Simulation summary

Task: estimate the r2SCAN result for KVAl10O17 (Cm).
Answer: net magnetic moment 0.07 μB per atom

Experiment gives unstrained ZrMo2O8 (C2/c) a volume of 13.00 Å³/atom (diffraction).
Task: estimate the vdW-DF-cx result for zirconium molybdate (C2/c) ((010)-plane biaxial strain: -3%).
Answer: volume 12.8 Å³ per atom